RhHfP in No. 62 by HSE06 -> calculated band gap E$_{g}$ 0.00 eV
RuOF$_{2}$ in No. 14 by HSE06 -> calculated band gap E$_{g}$ 2.03 eV
RuHfI$_{6}$ in No. 162 by r2SCAN+rVV10 -> calculated band gap E$_{g}$ 1.43 eV
HfTl$_{2}$Br$_{4}$Cl$_{2}$ in No. 12 by HSE06 -> calculated band gap E$_{g}$ 4.14 eV
Cs2Sn3Sb2S10 in P21/c by HSE06 -> calculated band gap E$_{g}$ 2.63 eV; vs experimental value: Cs2Sn3Sb2S10 (monoclinic): band gap 2.34 eV
TlSr2YCu2O7 in P4/mmm by HSE06 -> calculated band gap E$_{g}$ 2.18 eV
PdNa$_{2}$H$_{6}$ in No. 225 by HSE06 -> calculated band gap E$_{g}$ 3.85 eV
CrAgSe$_{2}$ in No. 164 by HSE06 -> calculated band gap E$_{g}$ 0.59 eV; vs experimental value: CrAgSe2 (ordered layered phase, R3m): band gap 0.5 eV (single crystal, optical conductivity from reflectivity)
In$_{2}$CaTe$_{4}$ in No. 97 by r2SCAN+rVV10 -> calculated band gap E$_{g}$ 1.00 eV
TcTlBr$_{6}$ in No. 12 by HSE06 -> calculated band gap E$_{g}$ 0.62 eV
LiEu$_{2}$AlC$_{4}$N$_{8}$ in No. 15 by HSE06 -> calculated band gap E$_{g}$ 2.31 eV
IrRh$_{3}$Sr$_{2}$As$_{4}$ in No. 115 by HSE06 -> calculated band gap E$_{g}$ 0.00 eV
WO$_{3}$ in No. 204 by GW (G0W0@r2SCAN) -> calculated band gap E$_{g}$ 1.89 eV; vs experimental value: WO3 (P21/c): band gap 2.7 eV (indirect)
MgZrF6 in Fm-3m by HSE06 -> calculated band gap E$_{g}$ 9.15 eV
FeZnRbCs$_{5}$O$_{5}$ in No. 8 by HSE06 -> calculated band gap E$_{g}$ 2.19 eV
ZrBa$_{2}$S$_{4}$ in No. 11 by HSE06 -> calculated band gap E$_{g}$ 3.30 eV